Q: What does WC give for In2GaAlO6 in Cm?
A: The computed smallest direct gap is 1.922 eV.

Q: What does SevenNet-0 (machine-learned potential) give for Na2As2SnS6 in P-3?
A: The lowest optical phonon at the zone centre (negative if imaginary) is 56.13 cm⁻¹.

Q: What does PBE+D3(BJ) give for orthorhombic SiS2 in Ibam?
A: The lowest optical phonon at the zone centre (negative if imaginary) is 84.93 cm⁻¹ and the mean electronic relative permittivity is 4.271.

Q: What does PBE0@PBE give for Ta2O5 in Cmmm (+1.2% equibiaxial strain in (010))?
A: The computed smallest direct gap is 5.030 eV.
Experiment gives unstrained Ta2O5 (Amm2) a band gap of 4.0 eV (powder, diffuse reflectance).

Task: estimate the DFT-PBEsol result for CuPt-type In0.5Ga0.5As (-0.5% equibiaxial strain in (0001)).
Answer: lattice constant a 4.139 Å, lattice constant c 20.50 Å, density 5.478 g/cm³, mean distance to the nearest neighbour 2.502 Å, shortest distance from As to its first shell of neighbours 2.458 Å and longest distance from As to its first shell of neighbours 2.629 Å

Q: What does PET-OMat-S (machine-learned potential) give for Tl3ClBr2 in P-6m2 (remark: without LO-TO splitting)?
A: The highest zone-center phonon is 129 cm⁻¹.

Task: estimate the rev-vdW-DF2 result for AlBN2 in Amm2 (pressurized to 3 GPa).
Answer: hole mass (harmonic mean over directions) 1.087 m_e

Task: estimate the WC result for Ru6GeSn in R-3m.
Answer: density of states within about 0.2 eV of the Fermi level 1.067 states/eV per atom, spin polarisation near the Fermi level 1.04 % and largest spin moment on one atom 0.750 μB

Q: What does rev-vdW-DF2 give for HfW3Mo2N6 in C2/m?
A: The density of states within about 0.4 eV of the Fermi level is 0.376 states/eV per atom.

Task: estimate the rev-vdW-DF2 result for 6H-SiC.
Answer: longitudinal speed of sound in a polycrystal 12.08 km/s, transverse speed of sound in a polycrystal 7.669 km/s and elastic Debye temperature 1149 K
In the lab, it shows a longitudinal speed of sound of 13300 m/s (6H, 300 K, ultrasonic resonance) and a Debye temperature of 1200 K (6H, 300 K). In the lab, SiC (phase not stated) shows a transverse speed of sound of 7.6 km/s (macroscopically isotropic).

Q: What does DFT (LDA) give for BNbO4 in I41/amd?
A: The volume is 8.6 Å³ per atom.
As measured, it has a volume of 8.81 Å³/atom (diffraction).

Q: What does PET-OMAD-S (machine-learned potential) give for GaAlNP in R3m?
A: The volume is 15.0 Å³ per atom.

Q: What does DFT (LDA) give for SnGeGaSb3Te8 in Pm (-2.4% uniaxial strain along [010])?
A: The density of states within about 0.4 eV of the Fermi level is 0.383 states/eV per atom and the uniaxial stress, positive in tension is -1.335 GPa.

Q: What does GFN1-xTB (tight binding) give for In7AlN8 in Cm?
A: The elastic Debye temperature is 298.3 K.

Q: What does DFT-r2SCAN give for HfGeO4 in P-421m?
A: The volume is 10.9 Å³ per atom.
As measured, HfGeO4 (I41/a) has a volume of 10.34 Å³/atom (diffraction).

Q: What does DFT-PBEsol give for CsRbLi4I6 in C2/m?
A: The electron effective mass is 0.30 electron masses.

Q: What does PBE+U give for Li4Cr3MnO8 in P-1?
A: The largest spin moment on one atom is 3.840 μB.

Q: What does DFT-r2SCAN give for Cd4HgSe5 in I-4m2 (+3% biaxial strain in the (100) plane)?
A: The volume is 30.0 Å³ per atom.

Q: What does LAK give for NaAgSc2Te2Se2 in P4/mmm (+5.4% shear deformation between [110] and [001])?
A: The density of states within about 0.2 eV of the Fermi level is 0.223 states/eV per atom, the energy relative to the unstrained cell is 5.932 meV/atom and the shear stress is 1.376 GPa.

Q: What does CHGNet 0.3.0 (machine-learned potential) give for NiAs-type MoN?
A: The volume is 10.2 Å³ per atom.
Experiment gives MoN (P63mc) a volume of 10.01 Å³/atom (diffraction).

Task: estimate the DFT-PBEsol result for a 2D sheet of BiSbS3 (uniaxially strained in-plane by +1.5%, normal to a shortest lattice vector).
Answer: energy relative to the unstrained cell 1.289 meV/atom and uniaxial stress, positive in tension 1.066 N/m

Q: What does DFT-PBE give for cubic LaH3 (uniaxially strained by -1% along [110])?
A: The volume is 10.8 Å³ per atom.

Task: estimate the MACE-MPA-0 (machine-learned potential) result for RuIr in P4/mmm (+1.5% shear deformation between [001] and [110]) (remark: without LO-TO splitting).
Answer: highest zone-center phonon 153 cm⁻¹

Q: What does SevenNet-l3i5 (machine-learned potential) give for Mg6WTeO12 in R-3?
A: The shear modulus (Hill average) is 58.08 GPa, the Young's modulus (Hill average) is 150.5 GPa, the elastic constant C11 is 210.0 GPa, the elastic constant C12 is 89.58 GPa, the elastic constant C13 is 81.03 GPa and the elastic constant C33 is 183.6 GPa.